DFT results

According to HSE06+D3, hexagonal ZrS2 (zirconium(IV) sulfide) (No. 186) (+1% biaxial strain in the (0001) plane) (remark: doubtful: differences from other cells or methods may come from unequal k-meshes, smearings or other settings) has a me* of 0.77 m0. At the PET-MAD-S 1.6 (machine-learned potential) level, tetragonal VZnGa2 (No. 119) (-1.2% uniaxial strain along [001]) shows an elastic strain energy of 1.249 meV atom⁻¹ and a uniaxial tensile stress (negative in compression) of -2.468 GPa. According to r2SCAN+rVV10, hexagonal IrCo5 (No. 189) has a N(E) within ~0.2 eV of EF of 0.743 states/eV per atom, a spin polarisation near the Fermi level of -64.60 %, a maximum local spin moment of 1.921 μB and a local orbital moment on the most magnetic species of 0.105 μB. According to BEEF-vdW, tetragonal TiRu4Ge3 (No. 139) has a ΔHf of -0.4 eV/atom. According to SevenNet-l3i5+D3(BJ) (machine-learned potential), hexagonal LuScH2Br4 (No. 187) has a V/N of 20 Å³ per atom. At the PBEsol+DMFT level, Cu2ZnVS4 (I-4) (on the lattice of Cu2ZnSnS4) shows a max. long-lived d moment (PM state) of 1.387 μB, a max. d-shell μ_inst of 2.127 μB and a quasiparticle mass enhancement factor m*/mb of 2.558. According to HSE12, tetragonal Li5PTe (No. 123) has a calculated minimum direct band gap of 2.632 eV. At the PBE+U level, orthorhombic KNi4O5F (No. 65) shows a calculated gap between occupied and unoccupied bands at the sampled k-points (may overestimate the band gap, reported as 0 below 0.1 eV) of 0.00 eV. According to BEEF-vdW, orthorhombic WTi2IrO8 (No. 35) has a N(E) within ~0.4 eV of EF of 0.256 states/eV per atom. According to GGA-PBEsol, Au3PSSe3 (Cm) has a V/N of 23 Å³ per atom. At the PBEsol+DMFT level, CdMnSi (P4/nmm) shows a max. long-lived d moment (PM state) of 2.098 μB and a max. d-shell μ_inst of 2.696 μB. According to mBEEF, tetragonal Al3NbMo4 (No. 123) has a N(E) within ~0.2 eV of EF of 0.618 states/eV per atom. According to vdW-DF2, hexagonal Sr2LiZn2Sb3 (No. 194) (at 0.5 GPa) has a V/N of 30 Å³ per atom. At the HSE level, monoclinic MgSbS2I (No. 12) shows a ΔHf of -0.8 eV/atom. According to PET-MAD-S 1.6 (machine-learned potential), tetragonal TlLiHgTe2 (No. 119) has a C11 of 42.57 GPa, a C12 of 8.30 GPa, a C13 of 14.46 GPa, a C33 of 42.25 GPa and a C44 of -3.46 GPa. According to SevenNet-l3i5 (machine-learned potential), rhombohedral LaNi2In (No. 166) has a lowest optical phonon frequency at Γ (imaginary shown as negative) of 78.68 cm⁻¹. At the rVV10 level, C20H16Cl4Cu4P4 (P-1) (remark: doubtful) shows a me* of 3.28 m0. According to mTASK, tetragonal Sr4Au3Sb (No. 139) (+1% biaxial strain in the (001) plane) has a N(E) within ~0.2 eV of EF of 0.450 states/eV per atom. As measured, BaRh2B2 (I4/mmm) has a = 3.915 Å. At the r²SCAN level, BaRh2B2 (I4/mmm) shows a ρ of 6.921 g/cc, an average nearest-neighbor distance of 2.374 Å, a unit cell dimension a of 3.912 Å, a cell length c of 11.44 Å and a mean bond length between the Rh site and its 4 nearest neighbours of 2.101 Å. According to HSE, rhombohedral AgVO3 (silver metavanadate) (No. 148) has a calculated minimum direct band gap of 2.733 eV. At the TASK level, tetragonal Ba3Pb5O8 (No. 107) shows a calculated band gap of 2.6 eV. According to HSE06+D3, monoclinic C7H6N2 (No. 4) (at 1 GPa) (remark: doubtful) has a directional harmonic mean hole mass ⟨1/mh*⟩⁻¹ of 4.880 m0. According to r²SCAN, monoclinic Sn3Ge2 (No. 8) has a min. Sn–1NN distance of 2.806 Å and a largest Sn–ligand distance in the first coordination shell of 3.600 Å. According to r2SCAN+D3(BJ)-ATM, monoclinic Ti4Pd3Au (No. 6) has a ΔHf of -0.5 eV/atom.